When Ta$_{5}$Nb$_{3}$C$_{2}$N$_{2}$ [#6] is calculated with PET-OMat-S (machine-learned potential), the volume per atom is 14 Å3/atom.
We ran SevenNet-l3i5 (machine-learned potential) on NiAs-type NiTe and found that its volume per atom is 18 Å3/atom. Experimentally, it has a volume of 18.15 Å³/atom (diffraction).
We ran DFT (PBEsol) on Pb4Sn2Sb2O13 [Imm2] and found that its volume per atom is 14 Å3/atom.
When NiIr intermetallic [#123] is calculated with DFT (PBE), the volume per atom is 13 Å3/atom.
We ran r²SCAN+D3(BJ) on PtSSe [P21/m] and found that its volume per atom is 20 Å3/atom.
When BaSiO$_{3}$ [#19] is calculated with DFT (PBEsol), the volume per atom is 16 Å3/atom.
When BaSrTi$_{2}$O$_{6}$ (barium strontium titanium oxide) [#8] is calculated with rigid-ion Morse (force field) (remark: doubtful), the volume per atom is 12 Å3/atom.
When beta1-NiZn [P4/mmm] is calculated with r2SCAN meta-GGA, the volume per atom is 12 Å3/atom. In experiments on NiZn (P4/mmm), the volume is 12.19 Å³/atom (diffraction).
We ran r2SCAN meta-GGA on scotlandite (PbSO$_{3}$) and found that its volume per atom is 15 Å3/atom. In the lab, it shows a volume of 14.77 Å³/atom (diffraction).
When AuI (gold iodide) [#138] is calculated with PBE+D3(BJ), the volume per atom is 32 Å3/atom. As measured, it has a volume of 32.48 Å³/atom (diffraction).
When K$_{8}$TiPbO$_{8}$ (potassium titanium lead oxide) [#1] is calculated with r²SCAN+rVV10, the volume per atom is 20 Å3/atom.
We ran DFT (PBE) on VPtNi intermetallic [#44] and found that its volume per atom is 13 Å3/atom.
We ran PET-OMat-S (machine-learned potential) on TiIrSi2 [P21/m] and found that its volume per atom is 14 Å3/atom.
When ordered Ge$_{1.5}$Si$_{1.5}$N$_{4}$ [#174] is calculated with DFT (PBEsol), the volume per atom is 12 Å3/atom.
We ran SevenNet-0 (machine-learned potential) on Hg$_{2}$MnReO$_{6}$ (mercury manganese rhenium oxide) [#225] (remark: not the ground state) and found that its volume per atom is 13 Å3/atom.
We ran MACE-MPA-0 (machine-learned potential) on GaAl$_{6}$ intermetallic [#12] and found that its volume per atom is 17 Å3/atom.
We ran PET-OMat-S (machine-learned potential) on Co2NiSi6 [Immm] and found that its volume per atom is 13 Å3/atom.
When Pb$_{2}$TiSnO$_{6}$ (lead titanium tin oxide) [#160] is calculated with DFT (PBE), the volume per atom is 14 Å3/atom.
When Sn$_{2}$Ge$_{4}$Se$_{3}$Te$_{3}$ [#8] is calculated with DFT (PBEsol), the volume per atom is 26 Å3/atom.
We ran rigid-ion Morse (force field) on Sr$_{2}$ZrSnO$_{6}$ (strontium zirconium tin oxide) [#127] and found that its volume per atom is 14 Å3/atom.
When SiPBr [#5] is calculated with rev-vdW-DF2, the volume per atom is 27 Å3/atom.
We ran DFT (PBE) on InGaAlAs$_{3}$ (indium gallium aluminum arsenide) [#156] and found that its volume per atom is 26 Å3/atom.
We ran r²SCAN+D3(BJ) on HfTe$_{5}$ (hafnium telluride) [#63] and found that its volume per atom is 33 Å3/atom. When HfTe5 (Cmcm) is measured, the volume is 32.95 Å³/atom (diffraction).
We ran r2SCAN meta-GGA on LaY intermetallic [#156] and found that its volume per atom is 35 Å3/atom.